Computed values

Compound & Symmetry & Case & Method & Remark & Result & expt. \\
\hline
ZnAt₂ & I-42d & neutral At-on-Zn antisite, calculated in a cell of 30 atoms & HSE & - & calculated widest gap near the Fermi level 1.303 eV; calculated gap between filled and empty levels 1.297 eV; net spin moment of the cell 3 μB; largest spin moment on one atom 1.063 μB & - \\
RuAsSe & P2₁/c & - & PBEsol0 & - & calculated widest gap near the Fermi level 1.864 eV; calculated gap between filled and empty levels 1.864 eV & - \\
ordered InTe₀.₁₂₅S₀.₂₅Se₀.₆₂₅ & P3m1 & - & HSE06+D3(BJ) & - & calculated widest gap near the Fermi level 0.949 eV; calculated gap between filled and empty levels 0.949 eV & - \\
Ca3Cu2Zn2P4 & P-3m1 & neutral P vacancy (3-fold site), 33-atom cell & HSE & doubtful & calculated widest gap near the Fermi level 0.880 eV & - \\
Sn₂Ge₃Si₇ & Pm & P on the Ge site (site 2 of 3), 1 out of 6 & rSCAN & - & calculated widest gap near the Fermi level 0.311 eV; calculated gap between filled and empty levels 0.000 eV & - \\
ordered Ga₀.₃₇₅Al₀.₆₂₅As₀.₇₅Sb₀.₂₅ & Cm & - & r²SCAN & - & calculated widest gap near the Fermi level 0.339 eV; calculated gap between filled and empty levels 0.339 eV & - \\
SrRh₂P₂ (strontium rhodium phosphide) & P3₂21 & Ir on the Rh site (site 2 of 2), 1 out of 12 & HSE & - & calculated widest gap near the Fermi level 0.467 eV; calculated gap between filled and empty levels 0.467 eV & - \\
Cd₄Zn₂Se₅Te & P3m1 & - & CAM-B3LYP & - & calculated widest gap near the Fermi level 3.190 eV; calculated gap between filled and empty levels 3.190 eV & - \\
half-Heusler LuPtSb & F-43m & Au substituting for Pt, 1 in 8 & HSE & - & calculated widest gap near the Fermi level 0.220 eV; calculated gap between filled and empty levels 0.000 eV & - \\
ordered Mg₀.₁₂₅Cd₀.₁₂₅Zn₀.₇₅O & P3m1 & neutral Zn monovacancy (site 2 of 2), calculated in a cell of 32 atoms & HSE & - & calculated widest gap near the Fermi level 1.387 eV; calculated gap between filled and empty levels 0.420 eV; net spin moment of the cell 2 μB; largest spin moment on one atom 0.609 μB & - \\
InSiTe₃ & P-31m & Li on the Te site, 1 out of 18 & mBJ & - & calculated widest gap near the Fermi level 0.584 eV; calculated gap between filled and empty levels 0.000 eV & - \\
Sr2GeSe4 & Ama2 & S substituting for Se (3-fold site), 1 in 16 & HSE & - & calculated widest gap near the Fermi level 2.790 eV; calculated gap between filled and empty levels 2.790 eV & undoped Sr2GeSe4 (Ama2): band gap = 2.0 eV (optical) \\
BaCuAsS₄ & I-4 & neutral As monovacancy, calculated in a cell of 28 atoms & r2SCAN+D3(BJ)-ATM & - & calculated widest gap near the Fermi level 1.151 eV; calculated gap between filled and empty levels 0.025 eV & - \\
FeBi₂F₈ (iron bismuth fluoride) & C2/m & - & HSE & doubtful & calculated widest gap near the Fermi level 2.905 eV & - \\
Ba₃In₂O₅Cl₂ & I4/mmm & - & HSE & - & calculated widest gap near the Fermi level 2.930 eV; calculated gap between filled and empty levels 2.930 eV & - \\
chalcopyrite MgSiAs₂ & - & Co on the Si site, 1 out of 10 & HSE & - & calculated widest gap near the Fermi level 1.146 eV; calculated gap between filled and empty levels 0.000 eV; net spin moment of the cell 1 μB; largest spin moment on one atom 2.005 μB & undoped MgSiAs2 (I-42d): band gap = 1.83 eV \\
ScAl₂N₃ (scandium aluminum nitride) & P-6m2 & - & DD-r2SCANH & - & calculated widest gap near the Fermi level 4.252 eV; calculated gap between filled and empty levels 4.252 eV & - \\
CdZn5O6 & C2/m & neutral O interstitial, 24-atom cell & HSE & - & calculated widest gap near the Fermi level 1.994 eV; calculated gap between filled and empty levels 1.994 eV & - \\
K₂B₂S₇ & P-1 & Sr on the K site, 1 out of 8 & HSE & - & calculated widest gap near the Fermi level 1.615 eV; calculated gap between filled and empty levels 1.615 eV; net spin moment of the cell 1 μB; largest spin moment on one atom 0.250 μB & - \\
cinnabar-type HgSe & P3₂21 & C on the Se site, 1 out of 12 & r2SCAN+D3(BJ) & - & calculated widest gap near the Fermi level 0.744 eV; calculated gap between filled and empty levels 0.000 eV & undoped HgSe (F-43m): band gap = 0.0 eV (zero-gap material) \\
LiSr₂SiO₄F & P2₁/m & Sn on the Si site, 1 out of 4 & HSE & - & calculated widest gap near the Fermi level 5.011 eV; calculated gap between filled and empty levels 5.011 eV & - \\
In3Al3As4Sb2 & Cm & - & r2SCAN+D3(BJ) & - & calculated widest gap near the Fermi level 0.373 eV; calculated gap between filled and empty levels 0.373 eV & - \\
alpha-quartz SiO₂ & P3₂21 & Au on the Si site, x_Au = 16.7% & GGA-PBEsol & - & calculated widest gap near the Fermi level 2.304 eV; calculated gap between filled and empty levels 0.068 eV & undoped SiO2 (quartz, P3121): band gap = 9.0 eV (approximate) \\
eitelite Na₂MgC₂O₆ & - & - & HSEsol & - & calculated widest gap near the Fermi level 6.490 eV; calculated gap between filled and empty levels 6.490 eV & - \\